Simulation summary

calcite-type InBO3 (R-3c), -4.5% biaxial strain in the (10-10) plane by r²SCAN => c lattice constant 14.81 Å, volumetric mass density 5.771 g cm⁻³, mean nearest-neighbour distance 1.516 Å, shortest O nearest-neighbour distance 1.364 Å, longest O bond length in the first coordination shell 1.374 Å, strain perpendicular to the (10-10) plane 4.019 % [experiment: unstrained InBO3 (R-3c): a = 4.822, c = 15.438 Å (296 K, diffraction)]
TaNbCo6 (P-6m2), -0.75% uniaxial strain along [11-20] by GGA-PBE => c lattice constant 4.151 Å, volumetric mass density 10.92 g cm⁻³, mean nearest-neighbour distance 2.471 Å, shortest Ta nearest-neighbour distance 2.564 Å, longest Ta bond length in the first coordination shell 2.602 Å, mean transverse normal strain 0.205 %
Mn1 Ni1 P1 (P-62m), under biaxial strain of +0.8% in the (10-10) plane by GGA-PBEsol => c lattice constant 3.428 Å, volumetric mass density 7.250 g cm⁻³, mean nearest-neighbour distance 2.232 Å, shortest Ni nearest-neighbour distance 2.176 Å, longest Ni bond length in the first coordination shell 2.278 Å, strain perpendicular to the (10-10) plane -0.718 %
rhombohedral B13C2, under biaxial strain of +1.5% in the (10-10) plane by r²SCAN => c lattice constant 12.27 Å, volumetric mass density 2.394 g cm⁻³, mean nearest-neighbour distance 1.652 Å, shortest C nearest-neighbour distance 1.444 Å, longest C bond length in the first coordination shell 1.620 Å, strain perpendicular to the (10-10) plane -0.501 % [experiment: unstrained B13C2 (rhombohedral, R-3m): a = 5.633, c = 12.164 Å (300 K, X-ray diffraction); unstrained B6.5C (alloy, R-3m): density = 2.44 g/cm³ (X-ray)]